Calculated properties

- SbAl7As8 in Pmm2: PET-OMAD-S (machine-learned potential) lowest zone-center optical phonon frequency (negative if imaginary) 23.30 1/cm
- vacancy-ordered double perovskite Rb2PtCl6, +0.5% biaxial strain in the (001) plane: r2SCAN lowest zone-center optical phonon frequency (negative if imaginary) 48.27 1/cm, ε<sub>∞</sub> (isotropic average) 3.090, direction-averaged n(0) 1.758, birefringence (n<sub>e</sub> − n<sub>o</sub>) 0.000 [observed: unstrained Rb2PtCl6 (Fm-3m): refractive index = 1.817 (powder, at 589 nm, grain immersion in white light)]
- Ga2AlAsN2 in C2221: PET-MAD-S 1.6 (machine-learned potential) lowest zone-center optical phonon frequency (negative if imaginary) 118.0 1/cm
- Ca2GeSe4 in Cmmm: SevenNet-l3i5 (machine-learned potential) lowest zone-center optical phonon frequency (negative if imaginary) 49.01 1/cm